Cd2Mn3O8 [C2/m]
functional: LDA
magnetic moment: 0.69 μB per atom

Al<sub>2</sub>V<sub>2</sub>SrO<sub>7</sub> [P1]
functional: r2SCAN
magnetic moment: 0.33 μB per atom

BaYMn2O5 [P4/mmm, #123], under uniaxial strain of -1.2% in the [001] direction
functional: PBEsol
remark: not the ground state
magnetic moment: 0.82 μB per atom
experiment: unstrained BaYMn2O5 (P4/nmm): saturation moment per atom 0.1056 μB (powder, magnetization)

Fe<sub>20</sub>B<sub>6</sub>Sn<sub>3</sub> [Fm-3m]
functional: PBE
magnetic moment: 1.35 μB per atom

Ni<sub>2</sub>PtPd [P2/m], lattice fixed to that of CoPtNi<sub>2</sub>
functional: LDA (VWN)
magnetic moment: 0.46 μB per atom

VRb<sub>2</sub>F<sub>5</sub> [Cmcm]
functional: r2SCAN
magnetic moment: 0.25 μB per atom

ZrMnO<sub>3</sub> [R-3]
functional: WC
magnetic moment: 0.00 μB per atom

FeLi<sub>3</sub>N<sub>2</sub> [Ibam], under 12 GPa pressure
functional: RPBE
magnetic moment: 0.15 μB per atom

Al<sub>2</sub>NiCo [P4/mmm], -3.6% equibiaxial strain in (110), other strain components zero
functional: LAK
magnetic moment: 0.28 μB per atom

MnSiN<sub>2</sub> [Pna2<sub>1</sub>], +4.5% shear, axes [100] and [001]
functional: PBE
magnetic moment: 0.00 μB per atom

AlNiCo<sub>2</sub> [Fm-3m], under 6 GPa pressure
functional: PBEsol
magnetic moment: 0.57 μB per atom

Cr<sub>4</sub>In<sub>2</sub>O<sub>9</sub> [Pbam]
functional: PBE+U
magnetic moment: 0.67 μB per atom

NiCo<sub>2</sub> [I4/mcm]
functional: LDA
magnetic moment: 1.34 μB per atom

GaFeLa<sub>2</sub>O<sub>6</sub> [R-3], lattice fixed to that of La<sub>2</sub>FeAlO<sub>6</sub>
functional: PBE
magnetic moment: 0.27 μB per atom

L10 MnGa [P4/mmm]
functional: AM05
magnetic moment: 1.25 μB per atom

RhCo [P-6m2], +1% biaxial strain in the (0001) plane
functional: PBEsol
magnetic moment: 1.21 μB per atom